DFT results

At the r2SCAN level, tetragonal Cd2SnGeN4 (space group I-4) shows a cell volume per atom of 14.3 Å³ per atom. According to r²SCAN+rVV10, rocksalt hafnium carbide (space group Fm-3m) has a cell volume per atom of 12.4 Å³ per atom. At the PBEsol level, KY4CoNi2C9 (space group Pmn21) shows a cell volume per atom of 14.0 Å³ per atom. Experimentally, SiO2 (C2/c) has a volume of 11.39 Å³/atom (diffraction). According to r2SCAN, coesite (SiO2) (space group C2/c) has a cell volume per atom of 11.5 Å³ per atom. According to r2SCAN, BeZnGa4SnGeP8 (space group P-421m) has a cell volume per atom of 20.1 Å³ per atom. At the r2SCAN level, hexagonal PrIr4Ga (space group P6/mmm) shows a cell volume per atom of 17.6 Å³ per atom. According to r2SCAN, orthorhombic PdSn4O10 (space group Pmn2_1) has a cell volume per atom of 11.8 Å³ per atom. At the r2SCAN level, trigonal Ti9C4 (space group P31m) shows a cell volume per atom of 13.5 Å³ per atom. According to r2SCAN, GeSi7N16 (space group R-3) has a cell volume per atom of 7.4 Å³ per atom. According to r2SCAN, tetragonal MnTaN (space group P4/nmm) has a cell volume per atom of 11.6 Å³ per atom. At the r2SCAN level, Ti3Zn (space group Pm-3m) shows a cell volume per atom of 16.1 Å³ per atom. At the r2SCAN level, tetragonal Hf6ZnAl2 (space group I4/mmm) shows a cell volume per atom of 19.9 Å³ per atom. At the r2SCAN level, monoclinic Ca2HfGeO6 (space group P2_1/c) shows a cell volume per atom of 11.5 Å³ per atom. According to r2SCAN, tetragonal La2Zr2Cu2O (space group I4/mmm) has a cell volume per atom of 20.7 Å³ per atom. According to r²SCAN+rVV10, monoclinic B13CN (space group P2_1/m) has a cell volume per atom of 7.3 Å³ per atom. At the r2SCAN level, orthorhombic Ta2Cr3Ge (space group Cmcm) shows a cell volume per atom of 13.9 Å³ per atom. At the r2SCAN level, rhombohedral Ta3CoB5 (space group R32) shows a cell volume per atom of 9.8 Å³ per atom. At the r2SCAN level, cubic Tl3W4O12 (space group Im-3m) shows a cell volume per atom of 12.9 Å³ per atom. At the r2SCAN level, tetragonal Ta2FeCoSb2 (space group P-4m2) shows a cell volume per atom of 17.3 Å³ per atom. At the r2SCAN level, BaCuAlSi2S7 (space group P61) shows a cell volume per atom of 22.0 Å³ per atom. According to r2SCAN, Ti15C8 (space group Cm) has a cell volume per atom of 12.9 Å³ per atom. According to r2SCAN, BeGeN2 (space group Pna21) has a cell volume per atom of 9.2 Å³ per atom. At the r2SCAN level, rhombohedral Hf3N (space group R-3m) shows a cell volume per atom of 17.2 Å³ per atom. According to r2SCAN, orthorhombic YB3 (space group Pmc2_1) has a cell volume per atom of 11.0 Å³ per atom. As measured, TeO3 (R-3c) has a volume of 11.35 Å³/atom (diffraction). At the r²SCAN+rVV10 level, orthorhombic tellurium trioxide (space group Pnma) shows a cell volume per atom of 11.6 Å³ per atom. At the r2SCAN level, hexagonal Zr2Te (space group P-62m) shows a cell volume per atom of 22.6 Å³ per atom. At the r²SCAN+rVV10 level, tetragonal cadmium diarsenide (space group I4_122) shows a cell volume per atom of 24.9 Å³ per atom. At the r2SCAN level, NaTa2C2F (space group P4/nmm) shows a cell volume per atom of 11.6 Å³ per atom. According to r2SCAN, hexagonal Ta4OsC3 (space group P6_3/mmc) has a cell volume per atom of 12.5 Å³ per atom. According to r2SCAN, hexagonal ZrBeSi (space group P6_3/mmc) has a cell volume per atom of 14.5 Å³ per atom. At the r2SCAN level, ZnGa2SnP4 (space group P-42m) shows a cell volume per atom of 21.4 Å³ per atom. In the lab, ZrC (Fm-3m) shows a volume of 12.98 Å³/atom (298 K, diffraction). According to r2SCAN, rocksalt zirconium carbide (space group Fm-3m) has a cell volume per atom of 13.1 Å³ per atom.